Computed values

Within DFT (PBEsol), a neutral carbon interstitial in alpha′-Ag<sub>3</sub>In (32 atoms/cell) is found to have a maximum host-atom displacement Δr<sub>max</sub> of 0.164 Å.

tetragonal ordered Zr<sub>0.2</sub>Ti<sub>0.8</sub>N [I4/m, #87] was studied in PW91 (remark: doubtful: it includes the strain energy of another functional's geometry), where its enthalpy of formation equals -1.96 eV atom⁻¹.

A sheet of hexagonal GaTe [P63/mmc] (4 layers) was studied in r2SCAN+D3(BJ), where its theoretical electronic band gap equals 0.62 eV. In experiments on GaTe (P63/mmc), the smallest direct gap is 1.45 eV (film, optical transmission).

Within r2SCAN+rVV10, the (110) surface of MnFeNi [I4mm] (6.9 Å film) (remark: not the ground state; doubtful) is found to have a work function φ of 4.49 eV.

Within DFT (r2SCAN), substitutional oxygen on the nitrogen site (next to 6 Nb) in hexagonal N<sub>3</sub>Nb<sub>2</sub>Ta [P-6m2, #187] (16.7% O doping) (remark: doubtful) is found to have a DOS within ~0.4 eV of E<sub>F</sub> of 0.226 states/eV per atom.

Neutral indium on the scandium site (site 3 of 3) in monoclinic InN<sub>6</sub>Sc<sub>5</sub> [P2/m, #10] (24 atoms/cell) was studied in DFT (PBEsol), where its theoretical largest spacing between adjacent energy levels near the Fermi level equals 0.916 eV and its theoretical ε(lowest unoccupied) − ε(highest occupied) equals 0.916 eV.

Within DFT (r2SCAN), substitutional molybdenum on the tantalum site (site 1 of 3) in rhombohedral C<sub>7</sub>Ta<sub>6</sub>Zr [R-3m, #166] (5.56% Mo doping) is found to have a DOS within ~0.4 eV of E<sub>F</sub> of 0.289 states/eV per atom.

Within DFT (PBEsol), the (100) surface of LaCuAl3 [I4mm] (10.6 Å film) is found to have an average distance from each atom to its closest neighbor of 2.592 Å, an extent of the slab's atomic coordinates along the surface normal of 8.760 Å and a shortest interatomic contact of 2.388 Å.

A (001)-oriented surface of low cristobalite (O<sub>2</sub>Si) (10.6 Å thick film) was studied in DFT (PBEsol), where its average distance from each atom to its closest neighbor equals 1.594 Å, its extent of the slab's atomic coordinates along the surface normal equals 9.617 Å and its shortest interatomic contact equals 1.519 Å.

Within DFT-LDA, the (10-10) trigonal CoNi<sub>2</sub>Si<sub>6</sub> surface [P-3m1, #164] (9.9 Å thick film) is found to have a theoretical electronic band gap of 0.00 eV.

Within DFT (PBEsol), the (001) rutile-type Br<sub>2</sub>Ca surface (8.8 Å thick film) is found to have a theoretical electronic band gap of 4.60 eV.

rhombohedral AsGaInSb [R3m, #160] was studied in DFT (PBE), where its lattice parameter a equals 4.386 Å, its lattice parameter c equals 21.49 Å, its crystal density equals 5.307 g/cm³, its average distance from each atom to its closest neighbor equals 2.589 Å and its average bond length from Ga to its 4 closest atoms equals 2.639 Å.